First-principles data

According to evGW0@PBEsol, SnHg3S4 in P-43m (-1% biaxial strain in the (001) plane) has a computed smallest direct gap of 1.537 eV.
At the PBEsol0 level, the gold bismuth telluride AuBiTe in C2/c (+0.8% biaxial strain in the (001) plane) shows a computed smallest direct gap of 1.417 eV, an energy relative to the unstrained cell of 1.027 meV/atom and a mean in-plane stress, positive in tension of 0.720 GPa.
According to HSE06, ZrS2 in R-3m has a computed smallest direct gap of 2.435 eV.
According to GGA-PBEsol, GaInZnSe$_3$Te in P1 (+2.4% uniaxial strain along [100], other dimensions held) has a computed smallest direct gap of 0.989 eV.
At the rev-vdW-DF2 level, orpiment (arsenious sulfide) (-2% biaxial strain in the (010) plane) shows a computed smallest direct gap of 1.705 eV. Measurements on unstrained As2S3 (phase not stated) find a smallest direct gap of 2.8 eV (single crystal, absorption).
According to AM05, scandium monosilicate in Pnma has a computed smallest direct gap of 4.182 eV.
According to HSE06+D3, B$_2$ClBr$_5$ in Pm (at 2 GPa) has a computed smallest direct gap of 5.072 eV.
At the PBEsol+D3(BJ) level, C$_{10}$H$_4$Cl$_2$N$_2$S in P$\bar{1}$ (at 3 GPa) shows a computed smallest direct gap of 1.303 eV.
At the DD-RSH-CAM level, the calcium hafnium tin oxide Ca$_3$HfSnO$_7$ in I4mm shows a computed smallest direct gap of 6.471 eV.
According to HSE06, Mg3Sn3Se2Te4 in C2/m has a computed smallest direct gap of 0.744 eV.
At the r²SCAN level, gallium sesquiselenide in P6$_1$ (-0.5% biaxial strain in the (10-10) plane) shows a computed smallest direct gap of 1.443 eV. In experiments on unstrained Ga2Se3 (α, sphalerite, F-43m), the smallest direct gap is 2.1 eV.
According to HSE06, Li$_4$Ge$_2$S$_5$O in Cm has a computed smallest direct gap of 1.752 eV and a hole mass (harmonic mean over directions) of 0.849 m_e.
According to mBJ, TaBa$_5$Sb$_3$O$_{15}$ in P3m1 has a computed smallest direct gap of 2.227 eV.
At the r2SCAN+D3(BJ) level, ZrHfS$_2$Se$_2$ in C2/m shows a computed smallest direct gap of 0.775 eV.
According to GFN1-xTB (tight binding), ZrSeS in P-4m2 has a computed smallest direct gap of 0.483 eV.
According to r2SCAN+D3(BJ), silicon tetrahydride in I$\bar{4}$3m has a computed smallest direct gap of 7.388 eV.
According to AK13, the titanium platinum nickel silicide Ti$_3$Pt$_2$NiSi$_3$ in P3m1 (+1% uniaxial strain along [11-20]) has a computed smallest direct gap of 1.345 eV.
According to HSE06, Pb$_2$Sn$_4$STe$_5$ in P3m1 (-3% uniaxial strain along [11-20]) has a computed smallest direct gap of 0.592 eV.
At the HSE06 level, LiLaSe2 in R-3m, #166 shows a computed smallest direct gap of 3.270 eV and a hole mass (harmonic mean over directions) of 0.755 m_e.
According to SCAN0, orthorhombic As2CsMg3PZn in Pmm2 ((010) in-plane biaxial strain of -1.5%, no out-of-plane cell relaxation) has a computed smallest direct gap of 2.516 eV and a median energy of the optical transitions of 5.748 eV.
At the r²SCAN level, Zn4S2SeTe in Pm (-0.8% biaxial strain in the (001) plane) shows a computed smallest direct gap of 1.176 eV.
At the evGW@r2SCAN level, the thallium gallium chloride TlGaCl$_6$ in C2 shows a computed smallest direct gap of 5.379 eV and a median energy of the optical transitions of 11.42 eV.
At the HSE06+D3(BJ) level, the lanthanum indium telluride La$_3$InTe$_6$ in R3m shows a computed smallest direct gap of 1.321 eV.
According to LDA, the strontium tin sulfide Sr$_4$SnS$_5$ in I4/m has a computed smallest direct gap of 1.781 eV.
According to N12-SX, the indium titanium fluoride In$_2$TiF$_6$ in P$\bar{3}$m1 (+2.4% uniaxial strain along [1-100]) has a computed smallest direct gap of 3.866 eV.
At the HSE06 level, the indium gallium phosphide InGa$_3$P$_4$ in P3m1 shows a computed smallest direct gap of 1.714 eV.
According to HSE12s, BiFe$_2$SbO$_8$ in Immm (remark: doubtful: the gap is so narrow that the bands may be crossed or inverted) has a computed smallest direct gap of 0.355 eV.
At the OFR2 level, C2H6N4Se2 in P21/c shows a computed smallest direct gap of 1.446 eV.
According to vdW-DF-cx, ferroelectric orthorhombic hafnium(IV) oxide (-2.25% uniaxial strain along [001]) has a computed smallest direct gap of 4.549 eV. As measured, unstrained HfO2 (monoclinic, P21/c) has a smallest direct gap of 5.61 eV (powder, 300 K, diffuse reflectance).
At the r²SCAN level, B$_7$NP$_6$ in I$\bar{4}$m2 (+1.5% biaxial strain in the (001) plane) shows a computed smallest direct gap of 0.778 eV.
At the r2SCAN0 level, Al$_4$In$_2$As$_5$Sb in P3m1 (+1% biaxial strain in the (0001) plane) shows a computed smallest direct gap of 2.056 eV.
At the PBE0 level, Sn$_4$S$_6$SeTe in R3m (+3.6% shear strain between [11-20] and [0001]) shows a computed smallest direct gap of 1.647 eV.